First-principles data

crystal	symmetry	functional	estimated E_em (Ce³⁺, 5d→4f) [eV]
Sr6HfO8	Fm-3m	an estimate of Ce³⁺'s light (r²SCAN+U ΔSCF and a learned potential's force constants, scaled to measurement)	2.39
SrGaAlS₄	P4/nbm, No. 125	an estimate of Ce³⁺'s light (r²SCAN+U ΔSCF and a learned potential's force constants, scaled to measurement)	3.07